Computed values

Within PBEsol, delafossite CuScO₂ (R3̄m) (uniaxially strained by -1.2% along [0001]) is found to have an atomic volume of 12.6 Å³/atom. Measurements on unstrained CuScO2 (R-3m) find a volume of 12.75 Å³/atom (diffraction).

Within PBE, trigonal GaInScN₃ (P3m1) ((101̄0) biaxial strain, ε_∥ = -2.4%, ε_⊥ = 0) is found to have an electron effective mass m* of 0.37 m_0.

Within r2SCAN, monoclinic Nb₃CN₂ (C2/m) is found to have a DOS near E_F (about ±0.4 eV) of 0.354 states/eV per atom.

Within PET-OMat-S (machine-learned potential), orthorhombic NbTa₂N₃ (Imm2) (uniaxially strained by +3.6% along [001]) is found to have a strain energy of 23.64 meV per atom and a uniaxial normal stress (compression negative) of 18.48 GPa.

Within SevenNet-0 (machine-learned potential), orthorhombic SnCu₃Ni₃Li (Amm2) is found to have a Hill shear modulus of 37.50 GPa, an E_VRH of 102.8 GPa, a ν_H of 0.371, a longitudinal sound speed in the polycrystalline material of 4.728 km s⁻¹, a transverse acoustic velocity v_T in polycrystalline form of 2.141 km s⁻¹ and a Debye temperature (elastic) of 309.8 K.

monoclinic SnSc₂SiO₇ (Cm) was studied in PBEsol, where its atomic volume equals 12.9 Å³/atom.

Within PBE, trigonal stannic oxide (P3₂21) is found to have a lowest optical phonon frequency at Γ (imaginary shown as negative) of 94.09 cm⁻¹, an orientationally averaged electronic relative permittivity ε_r,∞ of 3.651 and a n_∞ (orientational average) of 1.911. As measured, SnO2 (P42/mnm) has an electronic permittivity of 4.05 (average over crystal directions). As measured, SnO2 (tetragonal, P42/mnm) has a refractive index of 1.997 (293 K).

triclinic Zn₂Mg₂Si₄P₃N₅ (P1) (uniaxially strained by -2% along [100]) was studied in HSE06, where its calculated VBM–CBM gap equals 2.44 eV.

Pt2GaBi (Pmmn) was studied in PBEsol, where its lattice parameter along the a axis equals 4.083 Å, its lattice parameter b equals 5.518 Å, its lattice constant c equals 6.908 Å, its density ρ equals 14.27 g/cm3, its avg. NN distance r_NN equals 2.606 Å and its shortest Pt–neighbor distance in the first coordination shell equals 2.529 Å.

Within MACE-MPA-0 (machine-learned potential), cubic PbIr₃ (Pm3̄m) is found to have an E_f of 0.43 eV atom⁻¹.

rhombohedral ordered Ba₀.₅Sr₀.₅F₂ (R3̄m) was studied in r2SCAN (remark: doubtful: it includes the strain energy of another functional's geometry), where its E_f equals -4.16 eV atom⁻¹.

Within r2SCAN, monoclinic Mn₂Ti₄Ba₃O₁₅ (C2/m) is found to have a net spin moment of 0.00 μB/atom.

tetragonal scandium tantalate (P4̄m2) was studied in GW (G₀W₀@PBE), where its calculated min. direct gap equals 4.218 eV.

Within rev-vdW-DF2, rhombohedral Ge₂InGaTe₅ (R3m) is found to have a DOS near E_F (about ±0.2 eV) of 0.298 states/eV per atom.

monoclinic Cd₃Al₃InSc₂O₁₂ (Cm) (with the lattice vectors of Sc₂InAl₃Mg₃O₁₂) was studied in PBEsol (remark: doubtful), where its reciprocal of the direction-averaged inverse hole effective mass equals 2.695 m_0.

HfPtS4 (P2/m) was studied in LDA, where its calculated VBM–CBM gap equals 0.56 eV.

Within EAM (force field), beta-cobalt is found to have a Hill shear modulus of 59.91 GPa, an E_VRH of 161.4 GPa, a C11 of 213.4 GPa, a C12 of 157.4 GPa, a C44 of 99.05 GPa and a maximum phonon frequency at Γ (simulation cell) of 315.6 cm⁻¹. When it is measured, the Young's modulus is 199.7 GPa (β (fcc), 298 K), the C11 is 225 GPa (298 K), the C12 is 160 GPa (298 K) and the C44 is 92 GPa (298 K). When Co (P63/mmc) is measured, the shear modulus is 75 GPa.

Within PBE, SrCaCu2Sb2 (P-3m1) (+2% uniaxial strain along [0001]) is found to have a strain energy of 1.616 meV per atom and a uniaxial normal stress (compression negative) of 1.030 GPa.

Within PBEsol, cubic iron orthogermanate (Fd3̄m) is found to have an atomic volume of 10.4 Å³/atom. In experiments on Fe2GeO4 (Fd-3m), the volume is 10.63 Å³/atom (diffraction).

AlBNAs (R3m) was studied in SCAN, where its reciprocal of the direction-averaged inverse hole effective mass equals 0.301 m_0.

Within LDA, 1T-tin(IV) selenide (P3̄m1) ((0001) in-plane biaxial strain of +1%) is found to have a strain energy of 1.724 meV per atom and an average in-plane stress (tensile positive) of 1.091 GPa.

Within Stillinger-Weber (force field), gallium(III) nitride ((112̄0) in-plane biaxial strain of -1.5%) is found to have a strain energy of 6.292 meV per atom and an average in-plane stress (tensile positive) of -5.877 GPa.

Within PBE, orthorhombic hafnia (Pca2₁) ((001) in-plane biaxial strain of +0.75%) is found to have a lattice parameter along the a axis of 5.307 Å, a lattice parameter b of 5.086 Å, a lattice constant c of 5.058 Å, a density ρ of 10.24 g/cm3, an avg. NN distance r_NN of 2.072 Å and a shortest O–neighbor distance in the first coordination shell of 2.046 Å. When unstrained HfO2 (phase not stated) is measured, the density is 10.108 g/cm³ (X-ray diffraction).

Within GFN1-xTB (tight binding), MnP-type nickel monosilicide (Pnma) (uniaxially strained by +1% along [010]) (remark: doubtful: it relaxed to a cell whose proportions differ from the given one's by over 8%) is found to have a strain energy of 0.309 meV per atom and a uniaxial normal stress (compression negative) of 0.447 GPa.